Task: estimate the PBE0@PBE result for a two-dimensional structure of YCl3.
Answer: electron affinity χ 2.2 eV

Q: What does PBE give for TiHfSr2O6 (Amm2, orthorhombic) (-2.4% biaxial (010) strain at constant perpendicular cell length)?
A: The hole effective mass (harmonic mean over directions) is 1.195 m_e.

Task: estimate the PET-OMat-S (machine-learned potential) result for LaBa2SbO6 (C2/m, monoclinic) (3 GPa).
Answer: atomic volume 16 Å3/atom

Task: estimate the LDA result for PdLiNaH4 (I-4m2, tetragonal) (remark: doubtful).
Answer: hole effective mass (harmonic mean over directions) 1.575 m_e

Q: What does LDA give for TiZr2HfN4 (Cccm, orthorhombic)?
A: The density of electronic states g(E) within roughly 0.4 eV on either side of the Fermi level is 0.352 states/eV per atom.

Q: What does PBE+D3(BJ) give for Ga2In6Se5S3 (Pm, monoclinic) (ε_biax = -2.4% in the (001) plane)?
A: The hole effective mass (harmonic mean over directions) is 0.280 m_e, the strain-induced change in total energy is 9.137 meV atom⁻¹ and the ⟨σ∥⟩ (tension positive) is -2.299 GPa.

Q: What does r²SCAN give for Sr2Co2O5 (P4/mmm) (no spin)?
A: The atomic volume is 12 Å3/atom.
As measured, Sr2Co2O5 (Ima2) has a volume of 13.36 Å³/atom (diffraction).

Q: What does r²SCAN give for Cs3YBr6 (Fm-3m)?
A: The conduction-band effective mass is 0.41 m_e.

Q: What does LDA give for In2TeS (R-3m)?
A: The density of electronic states g(E) within roughly 0.2 eV on either side of the Fermi level is 0.482 states/eV per atom and the mean carrier speed at the Fermi energy is 7.470 10⁵ m/s.

Task: estimate the optB88-vdW result for GaInO3 (C2/m).
Answer: calculated minimum direct band gap 1.548 eV
Measurements on it find a band gap of 3.3 eV (β-Ga2O3 type, approximate).

Task: estimate the MACE-MPA-0 (machine-learned potential) result for Ge2STe (P4/mmm, tetragonal).
Answer: atomic volume 24 Å3/atom

Task: estimate the PET-OMat-S (machine-learned potential) result for BaFCl (P4/nmm, tetragonal) (using the PbFCl cell parameters) (remark: without LO-TO splitting).
Answer: highest phonon wavenumber at q = 0 (without LO–TO splitting) 321 cm⁻¹

Q: What does PET-MAD-S 1.6 (machine-learned potential) give for NiFeMn2 (P4/mmm, tetragonal) (ε_biax = +0.5% in the (100) plane)?
A: The atomic volume is 10 Å3/atom.

Task: estimate the HSE06@PBE result for Sn4Ge4SeTe7 (Cm, monoclinic).
Answer: calculated minimum direct band gap 0.614 eV

Q: What does MACE-MPA-0 (machine-learned potential) give for Zn2CdSeTe2 (Cm, monoclinic) (using the CdZn2STe2 cell parameters) (remark: without LO-TO splitting)?
A: The highest phonon wavenumber at q = 0 (without LO–TO splitting) is 211 cm⁻¹.

Task: estimate the PET-OMAD-S (machine-learned potential) result for wurtzite HgTe (P63mc, hexagonal) (using the CdTe cell parameters).
Answer: shear modulus (VRH average) 10.35 GPa, VRH-averaged elastic modulus E 28.66 GPa, elastic stiffness constant C11 55.51 GPa, elastic stiffness constant C12 38.77 GPa, elastic stiffness constant C13 28.66 GPa and elastic stiffness constant C33 68.10 GPa
In the lab, unstrained HgTe (F-43m) shows a shear modulus of 14.7 GPa and a Young's modulus of 39.4 GPa (290 K, Hill average from single-crystal stiffnesses).

Task: estimate the SevenNet-l3i5 (machine-learned potential) result for Sc2BiLaO6 (P4/mmm, tetragonal).
Answer: atomic volume 14 Å3/atom

Q: What does Tersoff (force field) give for SiO2 (Pna21)?
A: The atomic volume is 16 Å3/atom.
Experimentally, SiO2 (P3221) has a volume of 12.55 Å³/atom (diffraction).

Task: estimate the PET-OMAD-S (machine-learned potential) result for rock-salt ZrP.
Answer: atomic volume 18 Å3/atom
In the lab, ZrP (Fm-3m) shows a volume of 18.30 Å³/atom (diffraction).

Task: estimate the r2SCAN+rVV10 result for ScBN2 (P-62m, hexagonal).
Answer: density of electronic states g(E) within roughly 0.4 eV on either side of the Fermi level 0.210 states/eV per atom

Q: What does mBJ give for Sc2AsPO8 (I-4m2, tetragonal) (ε_biax = +0.75% in the (001) plane)?
A: The calculated E_gap is 5.3 eV.

Task: estimate the PBEsol result for Ti3PdSi4 (Pm).
Answer: density of electronic states g(E) within roughly 0.2 eV on either side of the Fermi level 0.677 states/eV per atom

Q: What does LDA give for NiFe (R-3m, rhombohedral)?
A: The density of electronic states g(E) within roughly 0.2 eV on either side of the Fermi level is 1.168 states/eV per atom, the mean carrier speed at the Fermi energy is 3.078 10⁵ m/s, the degree of spin polarisation around EF is -22.20 % and the maximum spin magnetic moment on a single atom is 2.189 μB.
As measured, Fe0.5Ni0.5 (alloy, Fm-3m) has an ordered moment of 2.54 μB (single crystal, for Fe, 300 K, disordered, neutron scattering).

Task: estimate the PBEsol result for Cd2GeSiO6 (R3, rhombohedral) (under uniaxial strain of +2.4% in the [0001] direction).
Answer: lowest Γ-point phonon frequency excluding acoustic modes (imaginary reported as negative) 105.7 cm⁻¹, one-third of the trace of the high-frequency dielectric tensor 4.518, direction-averaged n(0) 2.126 and extraordinary minus ordinary refractive index 0.093